crystal; symmetry; system; functional; remark; bulk modulus [GPa]; expt.
ordered HgS₀.₅Se₀.₅; P3m1, trigonal; -; Stillinger-Weber (force field); -; 59; -
GaP (gallium phosphide); P6₃/mmc, hexagonal; external pressure of 1.5 GPa; rev-vdW-DF2; -; 48; GaP (F-43m) at ambient pressure: bulk modulus = 88.7 GPa
RbMgScN2; P-4m2; -; LDA; -; 55; -
K4Br3Cl; Im-3m; -; MACE-MPA-0 (machine-learned potential); -; 13; -
ordered In₀.₅Ga₀.₅S; P6̄m2, hexagonal; -; PBE+D3(BJ); -; 32; -
HfVN₂; P4/mmm, tetragonal; -; MACE-MPA-0 (machine-learned potential); -; 239; -
Zn2SSe; P3m1; -; PET-OMat-S (machine-learned potential); -; 62; -
SiGeO2S2; Cmmm; -; MACE-MPA-0 (machine-learned potential); -; 92; -
Zn₂HgSTe₂; P3m1, trigonal; -; PBE; -; 43; -
Hf₂Zr₂NbN₅; R3m, rhombohedral; -; SevenNet-0 (machine-learned potential); -; 279; -
cubic perovskite lead titanate; -; -; revTPSS; -; 191; PbTiO3 (P4mm): bulk modulus = 81.56 GPa
Sc₅AlN₆; P6̄m2, hexagonal; -; PET-OMAD-S (machine-learned potential); -; 169; -
YbZn₂Sb₂; P3̄m1, trigonal; keeping the YbMg₂Sb₂ lattice; PET-OMat-S (machine-learned potential); doubtful: it relaxed to a cell whose proportions differ from the given one's by over 8%; 37; -
Ga₄Al₂P₃N₃; Pm, monoclinic; -; PBEsol; -; 114; -
AgCu₂Sn; Fm3̄m, cubic; -; PBE; -; 95; -
GdMn₂AlAs; I4mm, tetragonal; -; SevenNet-0 (machine-learned potential); -; 88; -
YScIn2N4; Imma; Imma order with 62% unlike pairs; MACE-MPA-0 (machine-learned potential); -; 159; -
AlB₄Sb₅; R3m, rhombohedral; -; PET-MAD-S 1.6 (machine-learned potential); -; 85; -
TaCo; Pm3̄m, cubic; -; PET-OMat-S (machine-learned potential); not the ground state; 195; -
MoSiC₂; P3m1, trigonal; -; r2SCAN; -; 230; -
ordered InTe₀.₂₅Se₀.₅S₀.₂₅; P3m1, trigonal; -; LDA; -; 30; -
Hf₃Si₃N₈; P6̄, hexagonal; -; PET-OMat-S (machine-learned potential); -; 153; -
MoO₂ (molybdenum dioxide); Fd3̄m, cubic; -; PBEsol; -; 108; -
FePd₃Co₃Al; P4̄m2, tetragonal; -; EAM (force field); -; 158; -
ordered Hf₀.₅Zr₀.₅N; P6̄m2, hexagonal; -; PET-OMat-S (machine-learned potential); -; 237; -
PtSb; P63/mmc; on the lattice of PtBi; PBE; -; 73; -
Li₃AuO; Pm3̄m, cubic; -; SCAN; -; 58; -
ordered Ba₀.₅Sr₀.₅TaO₃; P4/mmm, tetragonal; -; PBEsol; -; 197; -
open-framework silicon (Si24); Cmcm, orthorhombic; -; PBE; -; 77; bulk modulus = 91 GPa (powder, synchrotron X-ray diffraction in a diamond anvil cell)
In₂GaAlS₅O; Cm, monoclinic; -; SevenNet-l3i5 (machine-learned potential); -; 63; -
TiSiC₂; P3m1, trigonal; P3m1 chemical order, 38% hetero-pairs; MACE-MPA-0 (machine-learned potential); -; 158; -
Ca4P2O; I4/mmm; on the lattice of Ca4As2O; LDA; -; 59; -